hexagonal BCLi(11-20) slab (#194), 5.5 Å film; DFT (r2SCAN); calculated band gap 1.02 eV
cinnabar HgTe(10-10) slab, 15.1 Å film; DFT (PBE); calculated band gap 0.87 eV [experiment: bulk HgTe (F-43m): band gap = 0 eV (a semimetal, at an unstated temperature)]
alpha-quartz SiO2 (P3221), (0001) surface, 5.5 Å film; PBE0@PBE; calculated band gap 6.19 eV [experiment: bulk SiO2 (hexagonal, P3121): band gap = 8.9 eV (direct)]
PtTe2 (P-3m1), (10-10) surface, 3.5 Å film; DFT (PBEsol); calculated band gap 0.40 eV [experiment: PtTe2 (layered 1T, P-3m1): band gap = 0.5 eV (monolayer, scanning tunneling spectroscopy)]
rhombohedral ordered Ge0.75Sn0.25(11-20) slab (#160), 4.2 Å film, hydrogen-capped; DFT (PBE); calculated band gap 1.55 eV
orthorhombic indium bromide InBr (#63); hybrid DFT (HSE06); calculated band gap 1.11 eV [experiment: band gap = 2.13 eV (an indirect exciton gap, at 2 K, by wavelength-modulated absorption, on a single crystal)]
hexagonal nickel molybdenum phosphide NiMoP2(11-20) slab (#194), 5.0 Å film; DFT (r2SCAN); calculated band gap 0.00 eV
4H-S2Sn, 2D sheet, 2 layers; PBE+D3; calculated band gap 1.46 eV [experiment: bulk S2Sn (4-layer polytype, P63mc): band gap = 2.22 eV (optical absorption)]
ferroelectric LiTaO3 (R3c); DFT (PBE); calculated band gap 3.71 eV [experiment: band gap = 4.6 eV]
CsTlI2 (P-3m1); HSE06@PBE; calculated band gap 3.57 eV
fcc Rh; WC; calculated band gap 0.00 eV [experiment: band gap = 0 eV (a metal, no gap)]
MgZnO2 (P-6m2), (11-20) surface, 7.0 Å film; DFT (r2SCAN); calculated band gap 1.81 eV [experiment: Mg0.5Zn0.5O (alloy): band gap = 4.5 eV (film)]